Computed values

According to PBEsol, YHfCu₄Al₂ (P-6m2) (remark: without LO-TO splitting) has an ω_max(Γ) of 316 cm^-1.
According to rVV10, Ge₂As₂Te₅ (P-3m1) (-2.4% (10-10) biaxial strain) has a strain energy of 8.690 meV atom⁻¹ and a mean in-plane stress (negative in compression) of -2.092 GPa.
According to WC, Mg₂CdHgTe₄ (P3m1) (+1% (0001) biaxial strain) has an atomic volume of 34 Å^3/atom.
At the PBEsol level, LiSr₂CuO₄ (P4/mmm) shows a computed E_g (direct) of 0.740 eV.
At the HSE06 level, Cs₂CaTe₂ (Ibam) shows a lattice constant a of 8.523 Å, a b of 15.37 Å, a unit cell dimension c of 7.772 Å, a mass density of 3.660 g/cm³, an average nearest-neighbor distance of 3.371 Å and an average distance from Te to its 2 nearest neighbors of 3.059 Å.
At the Stillinger-Weber (force field) level, Cd₂Hg₂ZnSe₅ (R3m) (biaxially strained by +2.4% in the (10-10) plane, cell otherwise fixed) (remark: without LO-TO splitting) shows an ω_max(Γ) of 295 cm^-1.
At the PBEsol level, Zn₅SSe₃Te (R3m) (in the unit cell of Sn₅SSe₃Te) shows a density of states N(E) averaged over approximately E_F ± 0.2 eV of 0.408 states/eV per atom.
According to PBEsol, ZnScGaS3Te (P1) has an E_f of -0.9 eV atom⁻¹.
When unstrained NbTe2 (C2/m) is measured, the volume is 26.20 Å³/atom (diffraction). At the r2SCAN+rVV10 level, 1T-niobium ditelluride (uniaxially strained by +2.25% along [11-20]) shows an atomic volume of 27 Å^3/atom.
According to r2SCAN, In₂C₃N₆ (C2/m) has a static dielectric constant κ of 29.
At the mBJ level, Hf2ZrS2Se4 (C2/m) (remark: doubtful) shows an average electron effective mass of 0.60 m_e.
According to rev-vdW-DF2, Ca2AgIn (P4/mmm) has an atomic volume of 27 Å^3/atom.
According to HSE06, SrBiAs (Cmcm) has a computed band gap of 0.0 eV.
According to MACE-MPA-0 (machine-learned potential), VMnIrNi (Pmmm) (+2% uniaxial strain along [100], other dimensions held) (remark: without LO-TO splitting) has an ω_max(Γ) of 245 cm^-1.
At the LDA level, RhNbO4 (Cmmm) shows a density of states N(E) averaged over approximately E_F ± 0.2 eV of 0.308 states/eV per atom.
At the LDA level, RhAsS (Pca2₁) shows a computed E_g (direct) of 1.530 eV.